Calculated properties

MoN2F4 (space group P-1), at a pressure of 4 GPa
functional: r2SCAN+rVV10
remark: without LO-TO splitting
top zone-centre optical mode: 2418 cm-1

ZrSn2Te6 (space group R-3)
functional: HSE06+D3(BJ)
remark: without LO-TO splitting
top zone-centre optical mode: 211 cm-1

Cr2Mn3Al (space group P4/mmm), biaxially strained by -1.5% in the (001) plane
functional: GGA-PBEsol
remark: without LO-TO splitting
top zone-centre optical mode: 376 cm-1

Mn2As (space group P4/nmm)
functional: GGA-PBEsol
remark: without LO-TO splitting
top zone-centre optical mode: 332 cm-1

BiSBr (space group P21/m), biaxially strained by -0.8% in the (100) plane
functional: rVV10
remark: without LO-TO splitting
top zone-centre optical mode: 249 cm-1
experiment: unstrained BiSBr (Pnma): highest zone-centre phonon = 286.7 cm⁻¹ (Raman spectroscopy)

YHBrI (space group P63mc), +2% [0001] uniaxial strain
functional: HSE06+D3
remark: without LO-TO splitting
top zone-centre optical mode: 1024 cm-1

Au3Cu (space group I4/mmm), +2.4% biaxial strain in the (100) plane
functional: GGA-PBEsol
remark: without LO-TO splitting
top zone-centre optical mode: 161 cm-1

Ti3Nb2Au (space group P4/mmm)
functional: GGA-PBEsol
remark: without LO-TO splitting
top zone-centre optical mode: 248 cm-1

Sc2HfTe4 (space group Cmmm), +2% equibiaxial strain in (001), other strain components zero
functional: GGA-PBEsol
remark: without LO-TO splitting
top zone-centre optical mode: 221 cm-1

BaLa2Pt (space group R3m)
functional: HSE12s
remark: without LO-TO splitting
top zone-centre optical mode: 125 cm-1

Sc2AuO2 (space group I4/mmm)
functional: MACE-MPA-0 (machine-learned potential)
remark: doubtful: it relaxed to a cell whose proportions differ from the given one's by over 8%; without LO-TO splitting
top zone-centre optical mode: 497 cm-1

zinc blende ZnTe, biaxially strained by -0.5% in the (001) plane
functional: r²SCAN
remark: without LO-TO splitting
top zone-centre optical mode: 178 cm-1
experiment: unstrained ZnTe (zinc blende, F-43m): highest zone-centre phonon = 177 cm⁻¹ (single crystal, 300 K, off-resonance Raman)

Sc3In3ZrSe8 (space group R-3m)
functional: r²SCAN
remark: without LO-TO splitting
top zone-centre optical mode: 270 cm-1

HfSi2C3 (space group Imm2)
functional: GGA-PBEsol
remark: without LO-TO splitting
top zone-centre optical mode: 790 cm-1

Ag2CdSiSe4 (space group I-42m), uniaxial ε_[001] = +1%, ε_⊥ = 0
functional: B3LYP+SOC
remark: without LO-TO splitting
top zone-centre optical mode: 390 cm-1

InGa2AlSb2As2 (space group Cm), -2% [001] uniaxial strain
functional: GGA-PBEsol
remark: without LO-TO splitting
top zone-centre optical mode: 342 cm-1

SnGeSeTe (space group R3m), at 1 GPa
functional: GGA-PBEsol
remark: without LO-TO splitting
top zone-centre optical mode: 165 cm-1

ReB2 (space group R-3m)
functional: PET-OMAD-S (machine-learned potential)
remark: without LO-TO splitting
top zone-centre optical mode: 931 cm-1

BiMoN3 (space group Cmcm), fixed YMoN3 cell
functional: HSE
remark: without LO-TO splitting
top zone-centre optical mode: 950 cm-1

SrLaAg2Si2 (space group P-3m1), fixed SrLaAg2Ge2 cell
functional: r²SCAN
remark: without LO-TO splitting
top zone-centre optical mode: 243 cm-1

InGaAlBAs4 (space group I-4), fixed InGaAlBP4 cell
functional: GGA-PBEsol
remark: without LO-TO splitting
top zone-centre optical mode: 649 cm-1

NaAcPb2Se4 (space group I4/mmm)
functional: GGA-PBEsol
remark: without LO-TO splitting
top zone-centre optical mode: 151 cm-1

TiSnTe4 (space group P3m1), +1.5% equibiaxial strain in (0001), other strain components zero
functional: rVV10
remark: without LO-TO splitting
top zone-centre optical mode: 205 cm-1

TaIrSi (space group F-43m), -1.5% [111] uniaxial strain
functional: GGA-PBEsol
remark: without LO-TO splitting
top zone-centre optical mode: 301 cm-1

FrLiHgTeSe (space group C2221)
functional: GGA-PBEsol
remark: without LO-TO splitting
top zone-centre optical mode: 285 cm-1

zinc blende SiGe, +1.2% [001] uniaxial strain
functional: GFN1-xTB (tight binding)
remark: without LO-TO splitting
top zone-centre optical mode: 331 cm-1
experiment: Si0.5Ge0.5 (diamond-type random alloy, Fd-3m): highest zone-centre phonon = 490 cm⁻¹ (film, 300 K, Raman scattering)

NaAuS3 (space group C2/c)
functional: HSE
remark: without LO-TO splitting
top zone-centre optical mode: 473 cm-1

SnN3Cl (space group P21/m)
functional: r²SCAN
remark: without LO-TO splitting
top zone-centre optical mode: 2135 cm-1

scheelite-type LuVO4 (space group I41/a), +2.4% biaxial strain in the (110) plane
functional: r²SCAN
remark: without LO-TO splitting
top zone-centre optical mode: 844 cm-1
experiment: unstrained LuVO4 (I41/a): highest zone-centre phonon = 830 cm⁻¹ (Raman)

AuF2 (space group Cmce)
functional: rVV10
remark: without LO-TO splitting
top zone-centre optical mode: 453 cm-1

SrCa2SSe2 (space group Immm), -2.4% biaxial strain in the (001) plane
functional: LDA
remark: without LO-TO splitting
top zone-centre optical mode: 272 cm-1

LuScTe2BrCl (space group Pmm2), biaxially strained by -3% in the (001) plane
functional: PET-OMAD-S+D3(BJ) (machine-learned potential)
remark: without LO-TO splitting
top zone-centre optical mode: 293 cm-1